Computed values

Mn$_2$ZnC (#129) by r2SCAN => G-modulus 83 GPa, Young's modulus (Y) 205 GPa
pyrochlore yttrium dititanate (#227) by r2SCAN => G-modulus 111 GPa, Young's modulus (Y) 281 GPa
Cu$_3$PdO$_4$ (#65) by r²SCAN+U => G-modulus 31 GPa, Young's modulus (Y) 89 GPa
chromium antimony triselenide (CrSbSe$_3$) (#62) by r²SCAN+rVV10 => G-modulus 25 GPa, Young's modulus (Y) 63 GPa
Hf$_2$TiN (#71) by r2SCAN => G-modulus 90 GPa, Young's modulus (Y) 229 GPa
CdTiN2 (Pna21) by r2SCAN => G-modulus 47 GPa, Young's modulus (Y) 128 GPa
Cu$_2$Co$_3$O$_5$ (#156) by r²SCAN+U => G-modulus 63 GPa, Young's modulus (Y) 170 GPa
Ba$_3$BiAs (#63) by r²SCAN+rVV10 => G-modulus 12 GPa, Young's modulus (Y) 31 GPa
BiCuO3 (R3c) by r²SCAN+U => G-modulus 61 GPa, Young's modulus (Y) 157 GPa
AgCrF$_7$ (#14) by r²SCAN+U+rVV10 => G-modulus 8 GPa, Young's modulus (Y) 22 GPa
Mn$_3$Pd$_7$ (#12) by r2SCAN => G-modulus 57 GPa, Young's modulus (Y) 153 GPa
chromium aluminum carbide MAX phase by PBEsol => G-modulus 147 GPa, Young's modulus (Y) 355 GPa [expt.: shear modulus = 116 GPa (211 MAX phase), Young's modulus = 288 GPa (sample of density 5.1 g/cm3)]
LiFe$_2$AlSi$_2$ (#99) by r2SCAN => G-modulus 47 GPa, Young's modulus (Y) 122 GPa
Co$_8$Ge (#148) by r2SCAN => G-modulus 85 GPa, Young's modulus (Y) 222 GPa
Cs7KTl4Mn4Br12Cl12 (C2) by r²SCAN+rVV10 => G-modulus 8 GPa, Young's modulus (Y) 22 GPa
Fe$_3$Co$_4$Sn (#123) by r2SCAN => G-modulus 101 GPa, Young's modulus (Y) 255 GPa
NiGaCrO$_4$ (#74) by r²SCAN+U => G-modulus 89 GPa, Young's modulus (Y) 235 GPa
sodium aluminate (NaAlO$_2$) (#122) by r²SCAN+rVV10 => G-modulus 42 GPa, Young's modulus (Y) 109 GPa
FeCo$_4$Ga$_3$ (#123) by r2SCAN => G-modulus 98 GPa, Young's modulus (Y) 250 GPa
magnesium ferrite (MgFe$_2$O$_4$) (#227) by r²SCAN+U => G-modulus 74 GPa, Young's modulus (Y) 194 GPa [expt.: MgFe2O4 (alloy, Fd-3m): shear modulus = 80.1 GPa (ultrasonics at 300 MPa)]
ordered CuIn$_{0.5}$Ga$_{0.5}$S$_2$ (#82) by r2SCAN => G-modulus 32 GPa, Young's modulus (Y) 85 GPa
silicon tetrafluoride (SiF$_4$) (#60) by r2SCAN => G-modulus 5 GPa, Young's modulus (Y) 13 GPa
tribarium diantimonide (Ba$_3$Sb$_2$) (#62) by r²SCAN+rVV10 => G-modulus 15 GPa, Young's modulus (Y) 39 GPa
Nb6GaC4 (Cmcm) by r2SCAN => G-modulus 137 GPa, Young's modulus (Y) 345 GPa